First-principles data

DFT (r2SCAN) predicts that NaSbClF3 (space group Pbca) has a separation between the STH level and the top of the valence band of 3.23 eV, a hole self-trapping energy of 1.42 eV and a self-trapped hole (STH) migration energy of 0.436 eV.
DFT (r2SCAN) gives the (1-11) surface plane of W8VBa7O32 (space group P1) a specific surface energy of 0.50 J/m2.
DFT (r2SCAN) predicts that the (001) surface of ZnNiGeO4 (space group P4122) (remark: may be polar) has a specific surface energy of 1.60 J/m2.
r2SCAN+rVV10 gives BiGa3Te2 (space group I4/mmm) an average volume per atom of 25.1 Å³ per atom.
r2SCAN+D4 predicts that AsSe2 (space group C2) has a lowest optical phonon frequency at Γ of 25 cm^-1, an ω_max(Γ) with LO–TO splitting of 281 cm^-1 and an out-of-plane static dielectric constant of 6.92.
DFT (r2SCAN) gives YCo3Ni2 (space group P6/mmm) an energy cost of the most favourable interchange of two atoms of different species of 0.07 eV.
DFT (r2SCAN) predicts that TiZr3N4 (space group Cmmm) has an average volume per atom of 11.5 Å³ per atom.
In the lab, NaMnVO4 (Pnma) shows a volume of 12.49 Å³/atom (293 K, diffraction). r2SCAN+U gives NaMnVO4 (space group Pnma) an average volume per atom of 12.4 Å³ per atom.
r2SCAN, against HSE06's band edges gives a manganese substitutional on bismuth in V2Bi24O41 (space group P222) a defect acceptor level above the valence band edge of 2.29 eV.
r2SCAN+rVV10 gives PbCdLi6 (space group R-3m) a crystal density of 4.12 g/cm^3, a formation energy with respect to competing phases of 20 meV/atom, an E_coh per atom of 2.04 eV atom⁻¹ and a N(E_F) of 0.33 per eV per atom.
DFT (r2SCAN) gives a boron interstitial in TlPd6Zr (space group P4/mmm) a binding energy of a single interstitial B atom of 0.65 eV, a ΔV_rel(B_i) of 7.9 Å³ and a ΔM_tot of the cell on adding one B atom of 0.00 μB.
r2SCAN+rVV10 predicts that InNaS2 (space group R-3m) (no spin) has a crystal density of 4.07 g/cm^3 and an E_coh per atom of 3.60 eV atom⁻¹.
hybrid DFT (HSE06) predicts that ZrAg2Cs2Te4 (space group C222) has a calculated energy gap of 2.11 eV.
DFT (r2SCAN) predicts that the (010) surface plane of Ga8Cd16Ag7NaS32 (space group Cm) has a specific surface energy of 0.47 J/m2.
DFT (r2SCAN) gives the (110) surface plane of D03 CoFe3 a specific surface energy of 2.60 J/m2.
DFT (r2SCAN) predicts that the (101) surface of Mn4Al11 (space group P-1) has a specific surface energy of 1.47 J/m2.